Simulation summary

* Zn4S2SeTe in Pm, -0.8% uniaxial strain along [100]: HSE06 hybrid DFT theoretical lowest direct band-gap energy E_dir 2.009 eV
* W6RuCo in Pm-3, #200: DFT (PBEsol) (remark: without LO-TO splitting) top zone-centre optical mode 273 1/cm
* Cu3Au-type TaIr3: r2SCAN meta-GGA theoretical density 21.24 g/cm^3, avg. NN distance r_NN 2.756 Å, a-axis length 3.898 Å, mean bond length between the Ir site and its 12 nearest neighbours 2.756 Å; vs experiment: density 20.6 g/cm³ (approximate), a = 3.889 Å (diffraction)
* NiBi2 in C2/m, #12: r2SCAN meta-GGA density of states N(E) averaged over approximately E_F ± 0.2 eV 0.456 states/eV per atom
* K4SSe in P4/mmm: DFT (PBEsol) bulk modulus K 19 GPa
* BeCuGaS3 in Cm, #8, at the lattice parameters of BeCuGaSe3: SevenNet-0+D3(BJ) (machine-learned potential) softest optical mode frequency at q = 0 (negative if unstable) 85.17 1/cm
* Zn3CoN in P4/mmm, #123: DFT (PBEsol) density of states N(E) averaged over approximately E_F ± 0.4 eV 0.426 states/eV per atom, degree of spin polarisation around E_F -8.44 %, highest spin magnetic moment among all atomic sites 0.580 μB
* CaSr2Sb2 in P-3m1, #164: DFT-LDA volume per atom 34.3 A^3/atom